Computed values

niobium by MACE-MPA-0 (machine-learned potential) → V/N 18.2 Å3/atom; vs experiment: volume = 17.98 Å³/atom (diffraction)
monoclinic Li2CoGeO4 in P2/m, no. 10 by GGA-PBE → V/N 9.2 Å3/atom
monoclinic BiSbSeTe2 in P2/m, no. 10 by PBE+D3 → V/N 31.7 Å3/atom
trigonal Sn4S7Se in P3m1, no. 156, +4.5% [0001] uniaxial strain by PBEsol+D3(BJ) → conduction-band effective mass 0.37 m₀
rhombohedral TlLuTe2 in R-3m, no. 166 by PET-OMat-S (machine-learned potential) → elastic tensor component C44 22.70 GPa, Poisson's ratio νH in the Hill approximation 0.253, isotropic aggregate VP 2.695 km/s, S-wave velocity of the polycrystalline material 1.549 km/s, θD^el 157.7 K
orthorhombic HfTi3O8 in Cmmm, no. 65, biaxially strained by -1.5% in the (100) plane by SevenNet-l3i5+D3(BJ) (machine-learned potential) → V/N 10.8 Å3/atom
tetragonal Ca2NbSnO6 in I4/m, no. 87, under 5 GPa by GGA-PBEsol → N(E) within ~0.2 eV of EF 0.709 states/eV per atom
WMoSe4, 2D sheet by GGA-PBE → conduction band minimum below the vacuum level 3.80 eV
orthorhombic In3AlSb4 in Amm2, no. 38 by GGA-PBE → V/N 34.8 Å3/atom
rock-salt rubidium hydride, biaxially strained by -3% in the (001) plane by MACE-MPA-0 (machine-learned potential) → strain energy per atom 6.834 meV per atom, average of the two in-plane principal stresses (tension taken as positive) -1.492 GPa
cubic MgCd in Pm-3m, no. 221 by r2SCAN meta-GGA (remark: without LO-TO splitting) → highest phonon wavenumber at q = 0 (without LO–TO splitting) 187 cm^-1
monoclinic NbVNi6 in C2/m, no. 12, +1% [001] uniaxial strain by vdW-DF-C09 → V/N 11.4 Å3/atom
trigonal Cd5HgTe6 in P3m1, no. 156 by GLLB-SC → calculated smallest direct gap 0.996 eV
MgSiO3 in Imm2 by r2SCAN meta-GGA → ΔEf -2.81 eV atom⁻¹; vs experiment: MgSiO3 (enstatite, Pbca): formation enthalpy = -1545.6 kJ/mol, or -3.2038 eV/atom (298.15 K)
hexagonal CuCoNi2 in P-6m2, no. 187 by PET-OMat-S (machine-learned potential) → ΔEf 0.02 eV atom⁻¹
molybdenum disulfide, 2D sheet, ε = +2% along the shortest lattice translation, zero transverse strain by GGA-PBE → IP 5.87 eV